HSE06 gives a 2D sheet of HfSeTe (+2.4% in-plane biaxial strain) an ionization potential (IP) of 5.33 eV.

PET-OMat-S (machine-learned potential) predicts that L10 FeNi (P4/mmm) (ε_[001] = +1.5%, uniaxial) has a V/N of 11.2 Å³/atom. In experiments on unstrained FeNi (P4/mmm), the volume is 11.49 Å³/atom (diffraction).

SCAN predicts that a sheet of ZrPtSe2Te2 (remark: doubtful: it includes the strain energy of another functional's geometry) has an E_f of -0.84 eV atom⁻¹.

PBE+D3 predicts that GeSiO4 (P21/c) has an electron effective mass m* of 0.36 m_e.

SevenNet-l3i5 (machine-learned potential) gives VNbO4 (P21) a V/N of 10.8 Å³/atom.

PBE predicts that MnTe (P6₃/mmc) (under an applied pressure of 2 GPa) has a Fermi-surface average of v_F of 3.173 10⁵ m/s and a largest local spin magnetic moment μ_spin of 3.476 μ_B. Experimentally, MnTe (NiAs type, P63/mmc) at ambient pressure has an ordered moment of 5 μB (for Mn).

r2SCAN predicts that Os₂RbO₆ beta-pyrochlore has a density of states within about 0.4 eV of the Fermi energy of 0.593 states/eV per atom.

PBEsol gives Al₁₀Co₃PtRh (Pm) a d_min(Co–first shell) of 2.382 Å and a largest Co–ligand distance in the first coordination shell of 2.698 Å.

GLLB-SC predicts that Ba3ZrTi2O9 (P4mm) (at 15 GPa) has an electron effective mass m* of 0.79 m_e.

PBEsol gives TaTiVC₃ (I4mm) ((001) in-plane biaxial strain of +1.6%) an a of 3.097 Å, a c lattice constant of 12.79 Å, a density of 8.552 g/cm^3, an average distance from each atom to its closest neighbor of 2.082 Å, a d_min(Ti–first shell) of 2.061 Å and a largest Ti–ligand distance in the first coordination shell of 2.196 Å.

PBE predicts that CdSnO3 (R32) (+1.5% biaxial strain in the (11-20) plane) (remark: doubtful) has an orientationally averaged effective hole mass (harmonic average) of 1.687 m_e.

PBEsol gives InGa2ScN4 (P-42m) (+2% uniaxial strain along [100]) a calculated E_g^dir of 1.780 eV.

PBEsol gives ZnCd₂CaO₄ (P3m1) a V/N of 15.4 Å³/atom.

PET-MAD-S 1.6 (machine-learned potential) gives W₃V₂ (C2/m) (ε_[001] = +2.4%, uniaxial) a V/N of 15.2 Å³/atom.

PET-MAD-S 1.6+D3(BJ) (machine-learned potential) predicts that ordered GaTe₀.₂₅Se₀.₅S₀.₂₅ (P3m1) ((0001) in-plane biaxial strain of +3%) has a V/N of 26.0 Å³/atom.

PBEsol predicts that VTaSe₅ (I4mm) (under an applied pressure of 4 GPa) has a V/N of 32.7 Å³/atom.

r2SCAN predicts that Ni₃PdSi₄ (Pm) (ε_[001] = +1.2%, uniaxial) has a V/N of 12.7 Å³/atom.

PET-OMAD-S (machine-learned potential) gives ZrPtSi2 (Pmn21) (remark: without LO-TO splitting) a highest Γ-point phonon frequency of 371 cm⁻¹.

HSEsol predicts that ordered Si₀.₁Ge₀.₉ (Imm2) has a calculated E_g^dir of 0.546 eV.

r2SCAN gives Zr2AlC MAX phase (P63/mmc) (-1% biaxial strain in the (0001) plane) a density of states within about 0.2 eV of the Fermi energy of 0.310 states/eV per atom, a strain energy per atom of 3.334 meV per atom and a mean in-plane stress (negative in compression) of -3.127 GPa.

PBE gives TaBiSr₂O₆ (P4/mmm) (remark: doubtful: it includes the strain energy of another functional's geometry) an E_f of -2.30 eV atom⁻¹.

r2SCAN predicts that Zn₂PbSeTe₂ (Imm2) has an E_f of -0.48 eV atom⁻¹.

PBEsol+D3 gives AlGaSb2 (P-4m2) (remark: without LO-TO splitting) a highest Γ-point phonon frequency of 331 cm⁻¹.

PBE predicts that Hg₂RbAsSe (I4̄m2) (remark: without LO-TO splitting) has a highest Γ-point phonon frequency of 168 cm⁻¹.

GLLB-SC predicts that ordered W₀.₅Mo₀.₅Te₂ (P6̄m2) ((0001) in-plane biaxial strain of -1.5%) has an orientationally averaged effective hole mass (harmonic average) of 0.542 m_e.

PBEsol gives Sn₄In₃Ag₅ (Pmm2) a density of 8.735 g/cm^3, an average distance from each atom to its closest neighbor of 3.006 Å, an a of 4.390 Å, a b lattice parameter of 4.430 Å, a c lattice constant of 13.28 Å and a mean first-shell distance ⟨R⟩ for the Sn site of 3.117 Å.

LDA gives thortveitite-type Mn₂P₂O₇ ((100) in-plane biaxial strain of +0.5%) a V/N of 11.1 Å³/atom. When unstrained Mn2P2O7 (C2/m) is measured, the volume is 11.45 Å³/atom (diffraction).

PET-OMAD-S (machine-learned potential) predicts that 8H-SiC (ε_[0001] = -4.5%, uniaxial) has a strain energy per atom of 34.79 meV per atom and a uniaxial stress (+ tensile, − compressive) of -24.11 GPa.

LDA gives AlCrHfC (P6₃mc) (same cell size and shape as TiCrAlC) a total magnetic moment per atom of 0.00 μB per atom.

PBE+SOC predicts that Zr₃Ba (Fm3̄m) has a V/N of 26.5 Å³/atom.

PBE gives CuFeOSe (P3m1) (remark: not the ground state) a density of states within about 0.2 eV of the Fermi energy of 0.651 states/eV per atom, a Fermi-surface average of v_F of 2.185 10⁵ m/s, a spin polarization P close to the Fermi level of -51.90 % and a largest local spin magnetic moment μ_spin of 3.278 μ_B.

PET-OMAD-S (machine-learned potential) predicts that Zr₂CN (R3̄m) has an energy relative to the ordered P3̄m1 structure of -37.84 meV per atom.